NaLiTa2S6 (Cmmm) was studied in MACE-MPA-0 (machine-learned potential), where its average volume per atom equals 20.8 Å3/atom.
Within DFT (LDA), As1 Ga1 is found to have an average volume per atom of 22.3 Å3/atom. In experiments on it, the volume is 22.59 Å³/atom (diffraction).
Within DFT (r2SCAN), BaSrHfZrO6 (F-43m) (+2% biaxial strain in the (001) plane) is found to have an average volume per atom of 14.8 Å3/atom.
HfTiSn2O8 (I-42m) was studied in DFT-PBEsol, where its average volume per atom equals 10.9 Å3/atom.
Within DFT (LDA), Fe2 O6 Pb1 Sr1 (#123) (pressurized to 4 GPa) is found to have an average volume per atom of 10.4 Å3/atom.
double perovskite La2CrFeO6 (R-3) (-1.5% uniaxial strain along [1-100]) was studied in DFT-PBEsol, where its average volume per atom equals 11.6 Å3/atom.
Co3NiSi4 (R3) (at 3 GPa) was studied in GFN1-xTB (tight binding), where its average volume per atom equals 11.5 Å3/atom.
Within MACE-MPA-0 (machine-learned potential), Hg1 Mg1 S3 Zn1 (#156) ((0001) in-plane biaxial strain of -2.4%) is found to have an average volume per atom of 22.8 Å3/atom.
Within DFT-PBE, Mg2CdZnO4 (P4/mmm) (+2% biaxial strain in the (110) plane) is found to have an average volume per atom of 11.4 Å3/atom.
Ag2 Mg3 Se4 (#215) was studied in DFT-PBEsol, where its average volume per atom equals 24.8 Å3/atom.
Li1 P1 Pb1 (#131) was studied in DFT (r2SCAN), where its average volume per atom equals 26.2 Å3/atom.
Within DFT-PBE, In2PSb (R3m) (-2.4% uniaxial strain along [1-100]) is found to have an average volume per atom of 31.0 Å3/atom.
Mo1 Si1 (#198) ((110) in-plane biaxial strain of +2.4%) was studied in SevenNet-0 (machine-learned potential), where its average volume per atom equals 14.8 Å3/atom.
Within PET-OMAD-S+D3(BJ) (machine-learned potential), Al2 Ga1 In2 N5 (#160) ((0001) in-plane biaxial strain of +2.4%) is found to have an average volume per atom of 12.8 Å3/atom.
Within MACE-MPA-0 (machine-learned potential), Cu1 O2 Sc1 (#186) (pressurized to 2.5 GPa) is found to have an average volume per atom of 12.2 Å3/atom. Measurements on Cu1 O2 Sc1 (P63/mmc) at ambient pressure find a volume of 12.78 Å³/atom (200 K, diffraction).
Ca1 Hf1 S3 (#156) was studied in DFT (r2SCAN), where its average volume per atom equals 22.0 Å3/atom.
Within DFT-PBEsol, Ru9 Ta2 W1 (#123) ((001) in-plane biaxial strain of -1%) is found to have an average volume per atom of 14.0 Å3/atom.
C5 Si4 Ti1 (#44) was studied in DFT (r2SCAN), where its average volume per atom equals 10.9 Å3/atom.
Within DFT-PBEsol, Pb2ZrSnO6 (P4/mmm) is found to have an average volume per atom of 13.9 Å3/atom.
Within PET-MAD-S 1.6 (machine-learned potential), CsCl-type MgPd (Pm-3m) (+1% uniaxial strain along [001]) is found to have an average volume per atom of 15.7 Å3/atom. Experiment gives unstrained MgPd (Pm-3m) a volume of 15.78 Å³/atom (diffraction).
Within PBE+D3(BJ), Cu2Cd5 (P63/mmc) (-0.75% uniaxial strain along [0001]) is found to have an average volume per atom of 17.9 Å3/atom.
Within DFT-PBE, Pb4S2SeTe (Cmmm) (+1% uniaxial strain along [010]) is found to have an average volume per atom of 30.7 Å3/atom.
Within DFT-PBE, Co1 Fe6 Mn1 (#123) ((001) in-plane biaxial strain of -0.5%) is found to have an average volume per atom of 11.3 Å3/atom.
Ge2 Nb3 Ta3 (#155) (+0.75% [0001] uniaxial strain) was studied in PET-OMAD-S (machine-learned potential), where its average volume per atom equals 16.7 Å3/atom.
BiSbO2Se2 (Cmmm) was studied in MACE-MPA-0 (machine-learned potential) (remark: doubtful: it relaxed to a cell whose proportions differ from the given one's by over 8%), where its average volume per atom equals 21.7 Å3/atom.
As1 B4 N3 (#44) was studied in PBE+D3(BJ), where its average volume per atom equals 10.9 Å3/atom.
HfNb4VN6 (P3m1) was studied in MACE-MPA-0 (machine-learned potential), where its average volume per atom equals 10.8 Å3/atom.
Se (C2/m) (at 1 GPa) was studied in MACE-MPA-0 (machine-learned potential) (remark: doubtful: it relaxed to a cell whose proportions differ from the given one's by over 8%), where its average volume per atom equals 23.1 Å3/atom. Experimentally, Se (P21/c) at ambient pressure has a volume of 28.47 Å³/atom (173 K, diffraction).
Within DFT-PBE, O7 Ta1 Y3 (#63) ((001) in-plane biaxial strain of +2%) is found to have an average volume per atom of 13.8 Å3/atom. As measured, unstrained O7 Ta1 Y3 (C2221) has a volume of 13.17 Å³/atom (diffraction).
SiGe7 (P-43m) (+2% biaxial strain in the (110) plane) was studied in Tersoff (force field), where its average volume per atom equals 23.0 Å3/atom.
Ag3 In3 Sn2 (#25) was studied in PET-OMAD-S (machine-learned potential), where its average volume per atom equals 22.3 Å3/atom.
Within optB88-vdW, delafossite CuAlO2 (#166) is found to have an average volume per atom of 10.2 Å3/atom. Experiment gives it a volume of 10.04 Å³/atom (diffraction).